{"compound": "AuTa", "space_group": "P4/nmm", "method": "r2SCAN", "remark": "without LO-TO splitting", "highest optical phonon frequency at Γ [cm⁻¹]": 183}
{"compound": "Hf₂N₆Ti₃Zr", "space_group": "C2/m", "system": "-0.8% [100] uniaxial strain", "method": "rev-vdW-DF2", "D(E) averaged from about 0.4 eV below to about 0.4 eV above EF [states/eV per atom]": 0.396}
{"compound": "In2TeSeH2", "space_group": "P-6m2", "method": "r2SCAN", "E_form [eV atom⁻¹]": 0.15}
{"compound": "Au₂CuPd₅", "space_group": "I4/mmm", "method": "EAM (force field)", "G_Hill [GPa]": 43.53, "Young's modulus (Voigt–Reuss–Hill average) [GPa]": 120.6, "C11 [GPa]": 248.0, "C12 [GPa]": 119.0, "C13 [GPa]": 160.1, "C33 [GPa]": 208.9}
{"compound": "Mn₂PtW", "space_group": "P4/mmm", "method": "PBEsol+DMFT", "calculated band gap [eV]": 0.00}
{"compound": "Au₂Mg₂P₄Sr₃", "space_group": "P3̄m1", "system": "fixed Sr₃Ag₂Mg₂P₄ cell", "method": "r2SCAN", "average distance from each atom to its closest neighbor [Å]": 2.739, "⟨dNN⟩ (Au site, 3-fold coordination) [Å]": 2.520}
{"compound": "WC-type tungsten mononitride", "system": "+0.75% shear deformation between [0001] and [11̄00]", "method": "PET-OMat-S (machine-learned potential)", "strain energy per atom [meV per atom]": -0.010, "tangential stress [GPa]": 0.489}
{"compound": "HNaTe", "space_group": "P2₁/m", "method": "LDA", "E_form [eV atom⁻¹]": -0.41}
{"compound": "Al₄Ba", "space_group": "I4/mmm", "method": "LDA", "cell volume per atom [Å^3/atom]": 22.4}
{"compound": "KOsF6", "space_group": "R-3m", "method": "r²SCAN+D3(BJ)", "electron effective mass m* [m_0]": 5.03}
{"compound": "ClLa₂N", "space_group": "R3̄m", "method": "HSE06", "E_form [eV atom⁻¹]": -1.70}
{"compound": "ordered Hg₀.₈Zn₀.₂S", "space_group": "I4̄m2", "system": "+1% [100] uniaxial strain", "method": "r2SCAN", "remark": "without LO-TO splitting", "highest optical phonon frequency at Γ [cm⁻¹]": 280}
{"compound": "CdMgSe₄Zn₂", "space_group": "Pmm2", "method": "HSE06", "calculated minimum vertical band gap [eV]": 2.318}
{"compound": "Cd₂MgTe₆Zn₃", "space_group": "P3m1", "method": "rVV10", "E_form [eV atom⁻¹]": -0.47}
{"compound": "AlMgPt₂Sr", "space_group": "I4̄m2", "method": "r2SCAN", "E_form [eV atom⁻¹]": -0.96}
{"compound": "Al₂Ti₅", "space_group": "C2/m", "system": "external pressure of 6 GPa", "method": "r2SCAN", "remark": "doubtful: the average over energy may be far from the value at the Fermi level itself, and can even change the other way", "D(E) averaged from about 0.2 eV below to about 0.2 eV above EF [states/eV per atom]": 0.910}
{"compound": "B₂NiY", "space_group": "Amm2", "system": "+1.5% [100] uniaxial strain", "method": "CHGNet 0.3.0 (machine-learned potential)", "lowest zone-centre optic mode frequency (negative when imaginary) [cm⁻¹]": 102.8}
{"compound": "BBi₅Ga₃In", "space_group": "R3m", "method": "HSE06", "calculated band gap [eV]": 0.00}
{"compound": "ordered Sn₁.₅Ge₁.₅C", "space_group": "R3m", "method": "PBEsol", "D(E) averaged from about 0.2 eV below to about 0.2 eV above EF [states/eV per atom]": 0.327}
{"compound": "Ba₂BiLaO₆", "space_group": "C2/m", "system": "-4.5% [010] uniaxial strain", "method": "PBEsol", "strain energy per atom [meV per atom]": 14.33, "uniaxial stress (tension positive) [GPa]": -6.134}
{"compound": "InPd₃", "space_group": "Pm3̄m", "system": "ε_biax = +0.75% in the (111) plane", "method": "LDA", "cell volume per atom [Å^3/atom]": 15.3}
{"compound": "AlInO₆SnSr", "space_group": "R3", "method": "r²SCAN+D3(BJ)", "remark": "doubtful", "directionally averaged hole effective mass (harmonic mean) [m_0]": 2.323}
{"compound": "CsF₄MgTl", "space_group": "I4mm", "method": "vdW-DF-cx", "cell volume per atom [Å^3/atom]": 17.7}
{"compound": "ZrTi2Ni3Si3", "space_group": "P3m1", "system": "+3% biaxial strain in the (0001) plane, other dimensions held", "method": "LC-ωPBE", "calculated minimum vertical band gap [eV]": 5.618}
{"compound": "CdNa₂Te₄Th", "space_group": "P2/m", "method": "PBEsol", "remark": "doubtful", "directionally averaged hole effective mass (harmonic mean) [m_0]": 0.616}
{"compound": "BrClP₂Sr₄", "space_group": "P2/m", "method": "PBEsol", "remark": "doubtful", "directionally averaged hole effective mass (harmonic mean) [m_0]": 0.724}
{"compound": "Ga2SeTe2", "space_group": "Imm2", "system": "at 2 GPa", "method": "PET-MAD-S 1.6 (machine-learned potential)", "mean κ_lat (T = 300 K) [W m⁻¹ K⁻¹]": 6.003, "isotropic average of the lattice thermal conductivity tensor at 300 K in the absence of isotopic disorder [W m⁻¹ K⁻¹]": 6.168}
{"compound": "MoAs2", "space_group": "C2/m", "method": "r2SCAN", "length of lattice vector a [Å]": 9.071, "lattice parameter b [Å]": 3.325, "cell length c [Å]": 7.740, "crystallographic density Dx [g/cm³]": 8.023, "average distance from each atom to its closest neighbor [Å]": 2.544, "angle β between the conventional lattice vectors a and c [deg]": 119.4, "experimental value": "a = 9.064, b = 3.295, c = 7.715 Å (on the paper's own axes)"}
{"compound": "L10 GaTi", "method": "WC", "D(E) averaged from about 0.2 eV below to about 0.2 eV above EF [states/eV per atom]": 0.727, "average Fermi velocity [10⁵ m/s]": 4.108}
{"compound": "MoRh₂Zn", "space_group": "Pmmm", "method": "r²SCAN-L", "E_form [eV atom⁻¹]": -0.24}
{"compound": "LiScTe₂", "space_group": "P3̄m1", "method": "LDA", "remark": "without LO-TO splitting", "highest optical phonon frequency at Γ [cm⁻¹]": 322}
{"compound": "NbW₂", "space_group": "Fd3̄m", "method": "optB88-vdW", "calculated band gap [eV]": 0.00}